Experiment gives GeNi (Pnma) a = 5.381, b = 3.428, c = 5.811 Å (on the paper's own axes). DFT (PBE) gives orthorhombic GeNi (#62) (-0.8% (001) biaxial strain) a lattice constant a of 5.364 Å, a lattice constant b of 3.449 Å, a lattice constant c of 5.878 Å, a density of 8.021 g/cm³, a mean distance to the nearest neighbour of 2.348 Å and a shortest distance from Ni to its first shell of neighbours of 2.348 Å.
Experiment gives unstrained HfO4Si (zircon type (hafnon), I41/amd) a density of 6.97 g/cm³ (synthetic). DFT (PBEsol) predicts that HfO4Si (#187) (-3% (0001) biaxial strain) has a lattice constant a of 5.636 Å, a lattice constant c of 9.756 Å, a density of 3.348 g/cm³, a mean distance to the nearest neighbour of 1.688 Å, a shortest distance from Hf to its first shell of neighbours of 1.902 Å and a longest distance from Hf to its first shell of neighbours of 1.944 Å.
Measurements on Bi (R-3m) find a = 4.55, c = 11.85 Å (R-3m) and a density of 9.8 g/cm³ (native bismuth). DFT (PBEsol) predicts that rhombohedral Bi has a lattice constant a of 4.525 Å, a lattice constant c of 11.65 Å, a density of 10.08 g/cm³ and a mean distance to the nearest neighbour of 3.080 Å.
PBE+D3(BJ) gives ordered GaSe0.25S0.75 (#156) a lattice constant a of 3.649 Å, a lattice constant c of 15.58 Å, a density of 4.196 g/cm³, a mean distance to the nearest neighbour of 2.387 Å, a shortest distance from S to its first shell of neighbours of 2.366 Å and a longest distance from S to its first shell of neighbours of 2.368 Å.
r2SCAN meta-GGA gives Ge2NiRu (#31) (at 15 gigapascals) a lattice constant a of 3.059 Å, a lattice constant b of 5.508 Å, a lattice constant c of 6.227 Å, a density of 9.654 g/cm³, a mean distance to the nearest neighbour of 2.355 Å and a shortest distance from Ni to its first shell of neighbours of 2.365 Å.
DFT (PBEsol) predicts that Al4HfZrC5 (R3m) has a lattice constant a of 3.321 Å, a lattice constant c of 40.76 Å, a density of 5.602 g/cm³, a mean distance to the nearest neighbour of 2.080 Å, a shortest distance from Zr to its first shell of neighbours of 2.347 Å and a longest distance from Zr to its first shell of neighbours of 2.365 Å.
DFT (PBEsol) predicts that ordered Sb2SeS0.5Te1.5 (#8) (+1.5% (010) biaxial strain) has a lattice constant a of 18.59 Å, a lattice constant b of 4.140 Å, a lattice constant c of 7.525 Å, a density of 6.142 g/cm³, a mean distance to the nearest neighbour of 2.744 Å and a shortest distance from S to its first shell of neighbours of 2.600 Å.
DFT (PBE) gives Rb2Hf2O5 (P4/mmm) a lattice constant a of 4.064 Å, a lattice constant c of 9.145 Å, a density of 6.685 g/cm³ and a mean distance to the nearest neighbour of 2.237 Å.
PBE+D3(BJ) predicts that ordered AlTe0.5Se0.5 (#187) has a lattice constant a of 3.900 Å, a lattice constant c of 16.66 Å, a density of 3.943 g/cm³, a mean distance to the nearest neighbour of 2.547 Å, a shortest distance from Se to its first shell of neighbours of 2.503 Å and a longest distance from Se to its first shell of neighbours of 2.503 Å.
DFT (PBEsol) predicts that Ba2O9PbZr3 (#123) has a lattice constant a of 4.168 Å, a lattice constant c of 12.50 Å, a density of 6.878 g/cm³, a mean distance to the nearest neighbour of 2.252 Å, a shortest distance from Zr to its first shell of neighbours of 2.060 Å and a longest distance from Zr to its first shell of neighbours of 2.097 Å.
DFT (PBE) predicts that Al9LuNi3 (#155) has a lattice constant a of 7.257 Å and a lattice constant c of 27.32 Å.
DFT (PBEsol) predicts that Al2CoCu (#123) has a lattice constant a of 2.838 Å, a lattice constant c of 5.979 Å, a density of 6.083 g/cm³ and a mean distance to the nearest neighbour of 2.477 Å.